Computed values

| Compound | Space group | Case | Theory | Remark | Computed band-gap energy [eV] | measured |
|---|---|---|---|---|---|---|
| Al2 Hf2 N5 Nb1 | R$\bar{3}$m, #166 | - | r2SCAN+SOC | - | 0.00 | - |
| SrLuF5 | Immm | on the lattice of SrScF5 | r²SCAN | - | 5.91 | - |
| CS$_{2}$ (carbon disulfide) | Cmce, #64 | at 1.5 GPa | DD-r2SCANH | - | 4.78 | - |
| Be1 Mg3 S4 | P$\bar{4}$3m, #215 | - | HSEsol | - | 4.55 | - |
| C2 Hf7 N2 Nb1 | Pmm2, #25 | - | r²SCAN | - | 0.00 | - |
| MgSc2SiSe6 | R-3 | - | HSE | - | 1.36 | - |
| Al1 Cl1 S1 | R3m, #160 | uniaxial strain ∥ [11$\bar{2}$0]: +0.8% | DD-r2SCANH | - | 6.04 | - |
| YAgSe2 | C2/m | +1.5% biaxial strain in the (100) plane | TPSSh | - | 2.52 | - |
| O4 Rb3 Tc1 | I$\bar{4}$2m, #121 | uniaxial strain ∥ [100]: -1% | HLE17 | - | 0.98 | - |
| Bi2 Se2 Te1 | R3m, #160 | - | evGW0@r2SCAN | - | 0.73 | Bi2 Se2 Te1 (alloy, R-3m): band gap 0.25 eV (ARPES at 10-80 K) |
| Al3 As1 N2 | I$\bar{4}$m2, #119 | under biaxial strain of -0.75% in the (001) plane | r2SCAN+D4 | - | 0.00 | - |
| C22H4F8O2 | P-1 | at 4 GPa | PBEsol+D3 | - | 1.41 | - |
| Al3 Ni1 Pt2 | R3m, #160 | - | PBEsol+DMFT | - | 0.00 | - |
| Ge1 Ru2 Si1 | Fm$\bar{3}$m, #225 | - | GGA-PBEsol | - | 0.00 | RuSi0.5Ge0.5 (alloy, P213): band gap 0.2 eV (electrical transport) |
| Rh5Pt | P-62m | - | DFT-LDA | - | 0.00 | - |
| Ag1 P1 S1 | Pnma, #62 | at 0.5 GPa | HSE | - | 0.91 | - |
| Pd3 Sb4 Sr2 | P$\bar{4}$m2, #115 | - | HSE | - | 0.00 | - |
| Al2 La1 O6 Sc1 | Imm2, #44 | under biaxial strain of -0.8% in the (001) plane | vdW-DF | - | 3.66 | - |
| NOCl | Pnma | at 1 GPa | HSE06+D3 | - | 2.68 | - |
| Co4 Nb1 Ta1 | P$\bar{3}$m1, #164 | ordered P$\bar{3}$m1 structure with 38% unlike-atom pairs | HSE | - | 0.00 | - |
| Co2 Ti1 Zr1 | Fm$\bar{3}$m, #225 | - | r2SCAN+SOC | - | 0.00 | - |
| Bi1 Pd1 Sb1 Sn1 | Pm, #6 | with the lattice vectors of NiSnBiSb | r²SCAN | - | 0.00 | - |
| C$_{22}$H$_{19}$NOSe | P1, #1 | at 3 GPa | HISS | - | 3.27 | - |
| Pt2 S3 Se3 Ti1 | P3m1, #156 | under biaxial strain of +1.6% in the (0001) plane | SOGGA | doubtful: the gap is so narrow that the bands may be crossed or inverted | 0.13 | - |
| CdAl$_{2}$O$_{4}$ (cadmium aluminate) | P2$_{1}$/m, #11 | - | EV93 | - | 3.02 | - |
| CaC$_{2}$ (calcium carbide) | I4/mmm, #139 | at 4 GPa | HSE | - | 2.17 | - |
| HfZr2S2Te3Se | Cm | Cm order with 38% unlike pairs | HISS | doubtful | 0.43 | - |
| Ba1 H1 La1 S2 | P4/nmm, #129 | - | TASK | - | 1.02 | - |
| Al1 As4 B1 In2 | Amm2, #38 | with the lattice vectors of In$_{2}$AlBP$_{4}$ | HSE | - | 0.56 | - |
| Nb5Te2 | I4/mmm | - | rev-vdW-DF2 | - | 0.00 | - |
| Mn1 Te5 | Cmmm, #65 | - | PBEsol+DMFT | not the ground state | 0.00 | - |
| Cu4 S4 Zr1 | I$\bar{4}$2m, #121 | - | r²SCAN | - | 1.93 | - |